With PBE+D3(BJ), we obtain for SnGeSSe3 (P3m1) a lattice constant a of 3.679 Å and a lattice constant c of 11.82 Å.
With DFT-PBEsol, we obtain for CuLiBr2 (Pmn2_1) a lattice constant a of 4.019 Å and a lattice constant c of 6.567 Å.
With DFT-PBEsol, we obtain for tellurium on the arsenic site in Al2InP2As (P3m1) (1 of 9 replaced) a lattice constant a of 4.028 Å, a lattice constant c of 9.843 Å, a mean distance from the doped site to its 4 nearest neighbours of 2.736 Å and a change in volume per atom of 1.003 %.
Calculations on WGeSi (I4mm) with DFT-PBEsol yield a lattice constant a of 3.257 Å, a lattice constant c of 8.013 Å, a density of 11.12 g/cm³, a mean distance to the nearest neighbour of 2.629 Å and a shortest distance between two atoms of 2.627 Å.
Calculations on zinc on the silicon site (next to 2 Si, 4 Ti and 3 Zr) in ordered Zr0.5Ti0.5Si (P2_1/m) (ε_biaxial = +1%, strain plane (100) in the ordered-cell basis, Zn doping level 12.5%) with DFT-PBE yield a lattice constant a of 5.193 Å, a lattice constant b of 3.761 Å, a lattice constant c of 6.879 Å, a mean distance from the doped site to its 9 nearest neighbours of 2.717 Å and a change in volume per atom of 0.724 %.
Calculations on CdTeMoO6 (P-42_1m) with r2SCAN+D3(BJ) yield a lattice constant a of 5.266 Å, a lattice constant c of 9.011 Å, a density of 5.741 g/cm³, a mean distance to the nearest neighbour of 1.864 Å and a mean spacing of the layers of 9.011 Å. Measurements on CdTeMoO6 (P-421m) find a = 5.284, c = 9.059 Å (powder X-ray diffraction) and a density of 5.682 g/cm³ (tetragonal, X-ray density from lattice parameters).
Calculations on Sr2TiRuO6 (P4/mmm) with DFT-PBE yield a lattice constant a of 5.610 Å and a lattice constant c of 3.887 Å.
Calculations on gallium on the silicon site (site 1 of 4) in ordered Sn0.2Si0.8C (P3m1) (1 of 16 replaced) with DFT-PBEsol yield a lattice constant a of 3.175 Å, a lattice constant c of 13.14 Å and a change in volume per atom of 0.587 %.